Computed values

In experiments on Co (P63/mmc), the C13 is 103 GPa (hcp), the C33 is 358.1 GPa (hcp, single crystal, 298 K, adiabatic), the C44 is 75.5 GPa (hcp, single crystal, 298 K), the ordered moment is 1.71 μB (powder, for Co), the Poisson's ratio is 0.32 (single crystal, Voigt-Reuss average of measured single-crystal constants) and the longitudinal speed of sound is 5730 m/s, or 5.73 km/s (hcp, 293 K). With r2SCAN meta-GGA, we obtain for hcp Co an elastic constant C13 of 122.1 GPa, an elastic constant C33 of 393.0 GPa, an elastic constant C44 of 85.61 GPa, a largest spin moment on one atom of 1.817 μB, a Poisson's ratio (Hill average) of 0.338 and a longitudinal speed of sound in a polycrystal of 5.943 km/s.
When unstrained TaC (Fm-3m) is measured, the Poisson's ratio is 0.25. Calculations on TaC (space group P-6m2) (on the lattice of MoC) with DFT (PBE) yield an elastic constant C13 of 218.0 GPa, an elastic constant C33 of 982.0 GPa, an elastic constant C44 of 114.0 GPa, a Poisson's ratio (Hill average) of 0.314, a longitudinal speed of sound in a polycrystal of 6.596 km/s and a transverse speed of sound in a polycrystal of 3.436 km/s.
With PBE+D3(BJ), we obtain for Li2Be2CSe (space group P4mm) an elastic constant C13 of 27.35 GPa, an elastic constant C33 of 165.0 GPa, an elastic constant C44 of 38.83 GPa and a Poisson's ratio (Hill average) of 0.233.
Calculations on BiBaLi (space group P-62m) with DFT (PBE) yield an elastic constant C13 of 18.48 GPa, an elastic constant C33 of 55.25 GPa and an elastic constant C44 of 22.77 GPa.
With DFT (PBEsol), we obtain for LiHgAs3O6 (space group R3) an elastic constant C13 of 4.41 GPa, an elastic constant C33 of 60.28 GPa, an elastic constant C44 of 7.69 GPa, a Poisson's ratio (Hill average) of 0.291, a longitudinal speed of sound in a polycrystal of 2.985 km/s and a transverse speed of sound in a polycrystal of 1.619 km/s.
With DFT (PBEsol), we obtain for VTiC2 (space group P4/mmm) an elastic constant C13 of 124.7 GPa, an elastic constant C33 of 655.3 GPa, an elastic constant C44 of 192.5 GPa, a Poisson's ratio (Hill average) of 0.210, a longitudinal speed of sound in a polycrystal of 10.28 km/s and a transverse speed of sound in a polycrystal of 6.228 km/s.
Calculations on ZnPtGe2 (space group P-3m1) with DFT (PBE) yield an elastic constant C13 of 50.71 GPa, an elastic constant C33 of 174.1 GPa, an elastic constant C44 of 26.28 GPa, a Poisson's ratio (Hill average) of 0.356, a longitudinal speed of sound in a polycrystal of 3.602 km/s and a transverse speed of sound in a polycrystal of 1.703 km/s.
With DFT (PBEsol), we obtain for NbS (space group P-6m2) an elastic constant C13 of 139.0 GPa, an elastic constant C33 of 398.3 GPa, an elastic constant C44 of 129.2 GPa, a Poisson's ratio (Hill average) of 0.269, a longitudinal speed of sound in a polycrystal of 7.085 km/s and a transverse speed of sound in a polycrystal of 3.980 km/s.
With DFT (PBE), we obtain for NbBiLi2O6 (space group R-3) an elastic constant C13 of 83.73 GPa, an elastic constant C33 of 191.4 GPa, an elastic constant C44 of 86.53 GPa, a Poisson's ratio (Hill average) of 0.240, a longitudinal speed of sound in a polycrystal of 6.077 km/s and a transverse speed of sound in a polycrystal of 3.554 km/s.
With DFT (PBE), we obtain for YLuO3 (space group P3m1) an elastic constant C13 of 99.20 GPa, an elastic constant C33 of 182.7 GPa, an elastic constant C44 of 79.21 GPa, a Poisson's ratio (Hill average) of 0.372, a longitudinal speed of sound in a polycrystal of 5.136 km/s and a transverse speed of sound in a polycrystal of 2.320 km/s.
With DFT (PBEsol), we obtain for Zn2SeTe (space group P3m1) an elastic constant C13 of 40.86 GPa, an elastic constant C33 of 111.6 GPa, an elastic constant C44 of 18.80 GPa, a Poisson's ratio (Hill average) of 0.338, a longitudinal speed of sound in a polycrystal of 4.093 km/s and a transverse speed of sound in a polycrystal of 2.025 km/s.
With DFT (PBEsol), we obtain for InLiSe2 (space group P-4m2) an elastic constant C13 of 28.02 GPa, an elastic constant C33 of 42.21 GPa, an elastic constant C44 of 15.60 GPa, a Poisson's ratio (Hill average) of 0.334, a longitudinal speed of sound in a polycrystal of 3.459 km/s and a transverse speed of sound in a polycrystal of 1.728 km/s.
With vdW-DF-cx, we obtain for PbMgO2 (space group P4mm) (remark: doubtful: it relaxed to a cell whose proportions differ from the given one's by over 8%) an elastic constant C13 of 16.65 GPa, an elastic constant C33 of 19.00 GPa, an elastic constant C44 of 6.32 GPa and a Poisson's ratio (Hill average) of 0.300.
Calculations on Al3As2Sb (space group P3m1) with revPBE+D3(BJ) yield an elastic constant C13 of 35.69 GPa, an elastic constant C33 of 137.2 GPa, an elastic constant C44 of 32.86 GPa, a Poisson's ratio (Hill average) of 0.267, a Vickers hardness (empirical estimate) of 5.710 GPa and a longitudinal speed of sound in a polycrystal of 5.426 km/s.
With rev-vdW-DF2, we obtain for SnSiC2 (space group P-6m2) an elastic constant C13 of 7.67 GPa, an elastic constant C33 of 25.90 GPa and an elastic constant C44 of 6.08 GPa.
Calculations on Al3PAs2 (space group P3m1) with PBE+D3(BJ) yield an elastic constant C13 of 40.91 GPa, an elastic constant C33 of 152.4 GPa, an elastic constant C44 of 37.21 GPa, a Poisson's ratio (Hill average) of 0.270, a Vickers hardness (empirical estimate) of 6.402 GPa and a longitudinal speed of sound in a polycrystal of 6.385 km/s.
With DFT-LDA, we obtain for TiAsCl (space group P3m1) an elastic constant C13 of 11.70 GPa, an elastic constant C33 of 51.34 GPa and an elastic constant C44 of 14.60 GPa.
With rev-vdW-DF2, we obtain for MoWO4 (space group P-6m2) an elastic constant C13 of 11.57 GPa, an elastic constant C33 of 54.21 GPa, an elastic constant C44 of 10.48 GPa and a Poisson's ratio (Hill average) of 0.267.
Calculations on Al2YInN4 (space group P-42m) with DFT (PBEsol) yield an elastic constant C13 of 131.9 GPa, an elastic constant C33 of 217.8 GPa, an elastic constant C44 of 63.06 GPa, a Poisson's ratio (Hill average) of 0.342, a longitudinal speed of sound in a polycrystal of 6.829 km/s and a transverse speed of sound in a polycrystal of 3.346 km/s.
With DFT (PBE), we obtain for CuAgTi2 (space group P4mm) an elastic constant C13 of 104.5 GPa, an elastic constant C33 of 155.5 GPa, an elastic constant C44 of 82.56 GPa, a Poisson's ratio (Hill average) of 0.306, a longitudinal speed of sound in a polycrystal of 5.282 km/s and a transverse speed of sound in a polycrystal of 2.792 km/s.
With DFT (PBEsol), we obtain for CsAu3O2 (space group P-3m1) an elastic constant C13 of 7.12 GPa, an elastic constant C33 of 11.54 GPa, an elastic constant C44 of 3.00 GPa, a Poisson's ratio (Hill average) of 0.352, a longitudinal speed of sound in a polycrystal of 1.464 km/s and a transverse speed of sound in a polycrystal of 0.700 km/s.
Calculations on Al3InO6 (space group R3) with DFT (PBEsol) yield an elastic constant C13 of 111.7 GPa, an elastic constant C33 of 354.7 GPa, an elastic constant C44 of 105.1 GPa, a Poisson's ratio (Hill average) of 0.269, a longitudinal speed of sound in a polycrystal of 8.501 km/s and a transverse speed of sound in a polycrystal of 4.776 km/s.
Calculations on GaBiO3 (space group P6_3/mmc) with vdW-DF2 yield an elastic constant C13 of 107.7 GPa, an elastic constant C33 of 166.6 GPa, an elastic constant C44 of 74.09 GPa, a Poisson's ratio (Hill average) of 0.357, a longitudinal speed of sound in a polycrystal of 4.804 km/s and a transverse speed of sound in a polycrystal of 2.264 km/s.
With DFT (PBEsol), we obtain for Hf2N2S (space group P6_3/mmc) an elastic constant C13 of 106.2 GPa, an elastic constant C33 of 277.5 GPa, an elastic constant C44 of 84.95 GPa, a Poisson's ratio (Hill average) of 0.310, a longitudinal speed of sound in a polycrystal of 5.349 km/s and a transverse speed of sound in a polycrystal of 2.809 km/s.